MoSSe in P3̄m1, no. 164, 2D sheet, 4L
functional: optB88-vdW
ionization energy: 5.63 eV

BaSnS₂, (010)-oriented film, thickness ≈ 12 Å, Pb substituted for the outermost Ba
functional: PBEsol
ionization energy: 4.96 eV

CuInSSe(112̄0) in P3m1, no. 156, 8.0 Å slab
functional: PBE
ionization energy: 4.91 eV

CdI2-type HfSe₂, 2D sheet, 4L
functional: rSCAN
ionization energy: 5.81 eV

Ca2Ge2Se3Te3 in Cm, (010) surface, 9.6 Å film
functional: PBEsol
ionization energy: 4.80 eV

ordered AlP₀.₅As₀.₅(112̄0) in R3m, no. 160, 9.9 Å slab
functional: HSE06@PBE
ionization energy: 5.91 eV

hexagonal CdSe(112̄0), 6.4 Å slab
functional: PBE0@PBE
ionization energy: 6.79 eV
experiment: CdSe (P63mc): ionisation energy 6.6 eV (photoemission threshold)

NaPF₆(001) in Fm3̄m, no. 225, 11.7 Å slab
functional: PBE
ionization energy: 9.07 eV

ordered Ga₀.₂₅Al₀.₇₅As₀.₇₅Sb₀.₂₅(010) in Cm, no. 8, 6.1 Å slab
functional: LDA
ionization energy: 5.32 eV

GaAlO3 in R3c, (11-20) surface, 7.3 Å film
functional: PBEsol
ionization energy: 7.08 eV

ordered ZnSe₀.₅S₀.₅(112̄0) in P3m1, no. 156, 5.8 Å slab
functional: r²SCAN
ionization energy: 6.29 eV

phenacite-type Ge₃N₄(0001), 6.2 Å slab
functional: HSE06@PBE
ionization energy: 7.03 eV

PbFCl-type SrFBr(100), 8.3 Å slab
functional: rVV10
ionization energy: 6.02 eV

ordered Sn₀.₅Si₀.₅O₂(010) in Cmmm, no. 65, 12.9 Å slab
functional: LDA
ionization energy: 7.59 eV

zincblende AlAs(110), 4.0 Å slab
functional: vdW-DF
ionization energy: 5.61 eV
experiment: AlAs (F-43m): ionisation energy 6 eV

FeSiO₃(001) in C2/c, no. 15, 9.9 Å slab
functional: LDA
ionization energy: 5.30 eV